Calculated properties

With r2SCAN+D4, we obtain for Y₂C electride an a-axis lattice constant of 3.611 Å and a lattice parameter c of 18.324 Å. In the lab, Y2C (R-3m) shows a = 3.617, c = 17.96 Å (anti-CdCl2 type). With HSEsol, we obtain for alpha-Fe₂SiO₄ an a-axis lattice constant of 10.357 Å, a length of lattice vector b of 6.026 Å and a lattice parameter c of 4.783 Å. Experiment gives Fe2SiO4 (Pnma) a = 10.488, b = 6.094, c = 4.822 Å (diffraction, on the paper's own axes).